rSCAN predicts that ScCuSTe (space group Pmm2) (-3% [001] uniaxial strain) has a volume of 21.4 Å³/atom.
EAM (force field) gives Fe2CoNi (space group R3m) an elastic constant C44 of 40.60 GPa, a Poisson's ratio (Hill average) of 0.354, a longitudinal speed of sound in a polycrystal of 4.876 km/s, a transverse speed of sound in a polycrystal of 2.319 km/s and an elastic Debye temperature of 345.8 K.
PET-OMAD-S (machine-learned potential) predicts that epsilon-elemental iron (+3% [11-20] uniaxial strain, lateral dimensions fixed) has an energy relative to the unstrained cell of 13.63 meV/atom and a uniaxial stress, positive in tension of 14.08 GPa.
Experiment gives FeCoNi (Fm-3m) a shear modulus of 60 GPa (polycrystal) and a Young's modulus of 162 GPa (polycrystal). EAM (force field) predicts that FeCoNi (space group I4mm) has a shear modulus (Hill average) of 56.62 GPa, a Young's modulus (Hill average) of 151.4 GPa, an elastic constant C11 of 265.8 GPa, an elastic constant C12 of 59.79 GPa, an elastic constant C13 of 142.8 GPa and an elastic constant C33 of 175.1 GPa.
PET-OMAD-S+D3(BJ) (machine-learned potential) gives AlBNAs (space group P-6m2) a volume of 14.7 Å³/atom.
GFN1-xTB (tight binding) gives CSi3 (space group P3m1) a volume of 16.3 Å³/atom.
PET-OMAD-S (machine-learned potential) gives Au3CuSn4 (space group C2/m) ((001)-plane biaxial strain: -2%) an energy relative to the unstrained cell of 5.604 meV/atom and a mean in-plane stress, positive in tension of -2.153 GPa.
DFT (LDA) predicts that In2Ga2N3As (space group Cm) has a volume of 15.6 Å³/atom.
DFT (PBEsol) predicts that CuWO3 (space group Pm-3m) (using the LiWO3 cell parameters) has a mean distance to the nearest neighbour of 2.093 Å and a mean distance from the Cu site to its 12 nearest neighbours of 2.734 Å.
DFT (PBE) predicts that B19 TiPd (space group Pmma) (+4.5% [010] uniaxial strain) has a density of states within about 0.2 eV of the Fermi level of 1.443 states/eV per atom, a mean Fermi velocity of 2.528 10⁵ m/s, an energy relative to the unstrained cell of 16.73 meV/atom and a uniaxial stress, positive in tension of 6.196 GPa.
DFT (PBE) gives ZnSnPAs (space group Pmm2) (-0.5% [010] uniaxial strain) a longest distance from As to its first shell of neighbours of 2.634 Å and a mean transverse strain of 0.122 %.
DFT (PBE) gives Ge2Sn (space group I-4m2) a density of 5.242 g/cm³, a mean distance to the nearest neighbour of 2.607 Å, a lattice constant a of 4.284 Å, a lattice constant c of 18.23 Å and a mean distance from the Sn site to its 4 nearest neighbours of 2.664 Å.
SevenNet-0 (machine-learned potential) predicts that PbSi4Ge5 (space group I-4m2) has a volume of 24.1 Å³/atom.
DFT (PBEsol) predicts that ordered Mg0.6Zn0.4O (space group R-3m) has a mean electron effective mass of 0.31 m_e.
DFT (LDA) predicts that ordered InGa0.5Al0.5O3 (space group P-6m2) has a mean electron effective mass of 0.23 m_e.
HSEsol predicts that YSc3AlN5 (space group R3m) has a theoretical smallest direct gap of 2.121 eV.
PET-OMat-S (machine-learned potential) gives 2H-tungsten disulphide (at p = 0.5 GPa) (remark: doubtful: it includes the strain energy of another functional's geometry) an enthalpy relative to the R3m structure of -3.27 meV/atom.
HSE06@PBE gives RbSrLaTeO6 (space group F-43m) (at 6 GPa) a theoretical smallest direct gap of 5.404 eV.
SevenNet-0 (machine-learned potential) gives TiW (space group Pm-3m) (+1.2% [111] uniaxial strain) a volume of 15.8 Å³/atom.
PET-MAD-S 1.6 (machine-learned potential) gives zinc silicon nitride (space group P3m1) (remark: without LO-TO splitting) a highest zone-center phonon frequency of 1020 cm-1.
Experiment gives unstrained PtHg2 (P4/mmm) a = 4.687, c = 2.913 Å (diffraction). Experiment gives unstrained PtHg2 (PtHg2 type, tetragonal, P4/mmm) a density of 15.6 g/cm³ (calculated from lattice parameters). DFT (r2SCAN) predicts that PtHg2 (space group P4/mmm) (+3% [110] uniaxial strain) has a lattice constant a of 4.810 Å, a lattice constant c of 2.946 Å, a density of 14.55 g/cm³, a mean distance to the nearest neighbour of 2.820 Å, a shortest distance from Pt to its first shell of neighbours of 2.820 Å and a longest distance from Pt to its first shell of neighbours of 2.946 Å.
DFT (PBEsol) gives Hf2RuNiSi2 (space group R-3m) a formation energy of -0.39 eV/atom.
PBE+U predicts that CuMnVO4 (space group Cmcm) has a formation energy of -1.93 eV/atom.
DFT (r2SCAN) predicts that ordered TaTe0.25Se1.75 (space group P3m1) (remark: doubtful: it includes the strain energy of another functional's geometry) has a formation energy of -0.84 eV/atom.
GFN1-xTB (tight binding) gives ordered Sn0.25Ge0.75 (space group C2/m) a volume of 26.1 Å³/atom.
Measurements on SrZrO3 (Pnma) find a volume of 13.79 Å³/atom (diffraction). DFT (LDA) predicts that cubic strontium zirconium oxide has a volume of 13.8 Å³/atom.
PET-OMAD-S (machine-learned potential) gives HfTi2V3N6 (space group C2/m) (+1% [001] uniaxial strain) an energy relative to the unstrained cell of 1.313 meV/atom and a uniaxial stress, positive in tension of 4.474 GPa.
revPBE predicts that CdZn2 (space group P6/mmm) has a volume of 18.4 Å³/atom.
revPBE predicts that VFe6Co5 (space group Cmmm) ([100], [010] shear strain component = +6.75%) (remark: doubtful) has a density of states within about 0.4 eV of the Fermi level of 0.772 states/eV per atom, a spin polarisation near the Fermi level of -43.31 % and a largest spin moment on one atom of 2.825 μB.
DFT (PBE) predicts that Li3AuB4C4 (space group P2/m) has a mean distance from the Au site to its 18 nearest neighbours of 2.781 Å.
DFT (PBEsol) gives inverse spinel magnesium gallium oxide (space group Imma) (+2.25% [001] uniaxial strain, lateral dimensions fixed) a mean distance to the nearest neighbour of 1.927 Å, a shortest distance from Mg to its first shell of neighbours of 2.046 Å and a longest distance from Mg to its first shell of neighbours of 2.099 Å.
Experimentally, unstrained MnRuAs (P-62m) has a volume of 14.76 Å³/atom (diffraction). DFT (PBE) gives MnRuAs (space group P-62m) (-2% biaxial strain in the (0001) plane) a volume of 14.5 Å³/atom.